formula  symmetry  system  theory  remark  top zone-centre optical mode [cm⁻¹]  lab value
Sc₂O₃ (scandium sesquioxide)  C2/m  -  r2SCAN meta-GGA  without LO-TO splitting  677  Sc2O3 (Ia-3): highest zone-centre phonon = 669 cm⁻¹ (powder, Raman)
TaTiSb  I4/mmm  -  HSE03  without LO-TO splitting  251  -
Ta3W2Co  P4/mmm  on the lattice of Ta3W2Mo  r2SCAN meta-GGA  without LO-TO splitting  200  -
Zr2IClBr4  Pm  -  rVV10  without LO-TO splitting  286  -
HfNa₂TeO₆  R3̄  -  MACE-MPA-0 (machine-learned potential)  without LO-TO splitting  779  -
SrBa₂As₂  P3̄m1  -1.5% (0001) biaxial strain  DFT-LDA  without LO-TO splitting  157  -
CaZr2TeO8  Cmmm  -1.5% biaxial strain in the (001) plane  SevenNet-l3i5+D3(BJ) (machine-learned potential)  without LO-TO splitting  807  -
ZnPb₄S₅  R3̄m  -  HSE06 hybrid DFT  without LO-TO splitting  252  -
Zn₂Cd₂MgO₅  R3m  -2% (101̄0) biaxial strain  GGA-PBEsol  without LO-TO splitting  617  -
Rb2SeI4  I4/mmm  -  HSE06 hybrid DFT  without LO-TO splitting  139  -
VGe  P2₁3  -  GGA-PBEsol  without LO-TO splitting  338  -
SrAg2Se2  P-3m1  -  PET-OMAD-S (machine-learned potential)  without LO-TO splitting  164  -
Ba2LaTaSe6  R-3  -  MACE-MPA-0+D3(BJ) (machine-learned potential)  without LO-TO splitting  240  -
Ca2RhAl3  R-3m  -  GGA-PBEsol  without LO-TO splitting  357  -
Sb₂S₂Se  R3̄m  -  optB86b-vdW  without LO-TO splitting  271  -
Mo₄ZrTa  F4̄3m  fixed HfZrMo₄ cell  HSE06 hybrid DFT  without LO-TO splitting  332  -
CaBaS₂  R3̄m  -0.8% (0001) biaxial strain  HSE06 hybrid DFT  without LO-TO splitting  253  -
Ga₂Fe₂YC  P4/mmm  +3% biaxial strain in (001), no Poisson relaxation  HSE06 hybrid DFT  without LO-TO splitting  453  -
LaCuSnS3  P21/m  +2% biaxial strain in the (001) plane  r2SCAN meta-GGA  doubtful: it relaxed to a cell whose proportions differ from the given one's by over 8%; without LO-TO splitting  304  -
InGa3P2Sb2  P3m1  -  GGA-PBEsol  without LO-TO splitting  343  -
CuCNS  P6₃mc  -  GGA-PBEsol  without LO-TO splitting  2167  CuCNS (3-layer polytype, R3m): highest zone-centre phonon = 2173 cm⁻¹ (powder, Raman)
Pb₂CdS₃  Immm  -1.6% (001) biaxial strain  GGA-PBEsol  without LO-TO splitting  236  -
δ1-molybdenum mononitride  -  +3.6% shear, axes [112̄0] and [0001]  HSE06 hybrid DFT  without LO-TO splitting  561  -
CsC₂O₂  C2/m  under uniaxial strain of -2.4% in the [010] direction  GGA-PBEsol  without LO-TO splitting  1775  -
ScYF₆  Fm3̄m  -  GGA-PBEsol  without LO-TO splitting  611  -
Zn₃Se₂Te  P3m1  -  PET-OMat-S (machine-learned potential)  without LO-TO splitting  215  -
SrPbSSe  P4/mmm  -  r2SCAN meta-GGA  without LO-TO splitting  194  -
RhPt2Sn  P4/mmm  -  GGA-PBEsol  without LO-TO splitting  203  -
SeICl  P1  -  HSE06+D3  without LO-TO splitting  388  -
B₂AsSb  P4̄m2  -  GGA-PBEsol  without LO-TO splitting  674  -
WV  Fd3̄m  -  PET-OMAD-S (machine-learned potential)  without LO-TO splitting  288  -
CCl4  I-42m  -  DFT-LDA  without LO-TO splitting  723  -